MACE-MPA-0 (machine-learned potential) gives orthorhombic Al2As3In3P2 (Imm2, no. 44) a softest optical mode frequency at q = 0 (negative if unstable) of 50.39 cm^-1.
SevenNet-0 (machine-learned potential) gives orthorhombic F7InLuY (Amm2, no. 38) a V/N of 17.3 Å^3/atom.
HSE predicts that orthorhombic VZn5 (Cmmm, no. 65) has a N(E) within ~0.2 eV of EF of 0.293 states/eV per atom, a Hill-averaged shear modulus GH of 56.84 GPa, a modulus of elasticity (Hill average) of 143.7 GPa, a Poisson's ratio (Hill) of 0.264, a longitudinal acoustic velocity (polycrystalline average) of 4.912 km/s and a transverse sound velocity vt of the polycrystalline aggregate of 2.782 km/s.
HSEsol predicts that CrB-type YGe (Cmcm) (+1.6% biaxial strain in the (001) plane, other dimensions held) has a N(E) within ~0.2 eV of EF of 0.385 states/eV per atom, a ⟨vF⟩ of 5.796 10⁵ m/s, a ΔE vs. the undeformed cell of 7.865 meV per atom and a half-trace of the in-plane stress tensor (compression negative) of 3.361 GPa.
HSE predicts that tetragonal AuMgP (P4/nmm, no. 129) (remark: doubtful: it includes the strain energy of another functional's geometry) has a ΔEf of -0.26 eV/atom.
GGA-PBEsol predicts that cubic Ca4Fe (Pm-3m, no. 221) has a V/N of 33.9 Å^3/atom.
LDA (VWN) gives HfPd2Al (I4/mmm) a N(E) within ~0.4 eV of EF of 0.545 states/eV per atom.
GGA-PBEsol predicts that CoGaF6 (R-3) has a Debye temperature from elastic constants of 434.4 K.
r2SCAN+rVV10 gives monoclinic CdMgP2Sb2Si2 (C2, no. 5) a V/N of 25.0 Å^3/atom.
HSE gives trigonal Nb2Ru (P-3m1, no. 164) a ΔEf of -0.38 eV/atom.
MS2 gives trigonal PSe2Y3 (P-3m1, no. 164) (lattice fixed to that of Y3PS2) a calculated band-gap energy of 0.00 eV.
LAK predicts that cubic perovskite KO3Ta (uniaxial [001] strain of +2.4%) has a calculated band-gap energy of 2.70 eV. When unstrained KO3Ta (Pm-3m) is measured, the band gap is 3.5 eV (powder, diffuse reflectance).